RbCaAs (space group P4/nmm) by r²SCAN+rVV10 -> net magnetic moment μ 0.00 μB/atom
europium oxyiodide (EuOI) (space group P4/nmm), U: 5, valence: 3 by r²SCAN+U, with Eu³⁺ and U = 5 eV -> electronic band gap from Hubbard-corrected r2SCAN with 4f states included 0.65 eV
CuAlS2 (space group Pmc21) by DFT (r2SCAN) -> volume per atom 18.4 Å3/atom; vs measured: CuAlS2 (I-42d): volume = 18.38 Å³/atom (diffraction)
Na2ZnSnS4 (space group I-4) by hybrid DFT (HSE06) -> net magnetic moment μ 0.00 μB/atom
NbAl4 (space group I4/m) by DFT (r2SCAN) -> net magnetic moment μ 0.00 μB/atom
TlI (space group Cmcm) by DFT-PBE -> formation energy from the elements -0.66 eV/atom; vs measured: formation enthalpy = -123 kJ/mol (orthorhombic, 298 K)
Li4Cr2TcO7 (space group P-1) by r²SCAN+rVV10 -> net magnetic moment μ 0.00 μB/atom
Sc2NiAl (space group Fm-3m) by DFT (r2SCAN) -> max. atomic moment 0.59 μ_B, magnetic polarization J 0.00 T, absolute DOS spin polarization at E_F 0.0 %, magnetic energy difference ΔE = E_other − E_FM (lowest-energy other order) -16 meV per magnetic atom
Er5C2N2 (space group R-3m) by DFT (r2SCAN) -> formation energy from the elements -1.19 eV/atom
Nb4Ir4Ga4Al (space group P-43m) by DFT (r2SCAN) -> net magnetic moment μ 0.00 μB/atom
zirconium triiodide (ZrI3) (space group P6_3/mcm) by r²SCAN+rVV10 -> calculated electronic band gap 0.00 eV
elpasolite Rb2KFeF6 by r²SCAN+U -> calculated electronic band gap 3.96 eV